CsRbAgSb (space group Ama2) (under biaxial strain of +3% in the (001) plane, other dimensions fixed) was studied in DFT-PBEsol, where its minimum optical phonon frequency ω_min at the Γ point (imaginary modes negative) equals 27.49 cm^-1. Within DFT-PBEsol, LiAgTa2O6 (space group R3) is found to have an average volume per atom of 11.4 Å³/atom. Within HSE06+D3(BJ), La2ScSbTe6 (space group Cm) is found to have a theoretical lowest direct bandgap of 1.181 eV. Within BEEF-vdW, Ir4Ni (space group R-3m) (-3% biaxial strain in the (0001) plane) is found to have an average volume per atom of 13.4 Å³/atom. Within DFT-r2SCAN, Na3Ag3SbAs (space group R3m) is found to have an average electron effective mass of 0.18 mₑ. rock-salt ZrN was studied in DFT-PBEsol, where its electron-phonon coupling strength λ equals 0.689 and its electron mean free path λ (300 K) equals 6.050 nm. Experiment gives it an electron–phonon coupling constant of 0.627 (by McMillan's formula from the critical temperature). TaVGe (space group I4/mmm) was studied in DFT-r2SCAN, where its average volume per atom equals 15.2 Å³/atom. Within WC, RbC2N2Br (space group C2/m) ((001) biaxial strain, ε = -2.25%) (remark: doubtful) is found to have a strain energy of 1.143 meV/atom and an avg. in-plane stress (+ = tension) of -0.208 GPa. ilmenite-type ZnSnO3 ((0001) biaxial strain, ε = +3%) was studied in DFT-PBEsol, where its minimum optical phonon frequency ω_min at the Γ point (imaginary modes negative) equals 100.3 cm^-1. Within DFT (LDA), LiBaOH (space group P4/nmm) (remark: without LO-TO splitting) is found to have a highest Γ-point phonon frequency of 914 cm^-1. CdZn3SeTe2S (space group Pm) was studied in evGW0@PBEsol, where its theoretical electronic band gap equals 1.29 eV. Within MACE-MPA-0 (machine-learned potential), ScAlO3 (space group P21/m) (remark: without LO-TO splitting) is found to have a highest Γ-point phonon frequency of 743 cm^-1.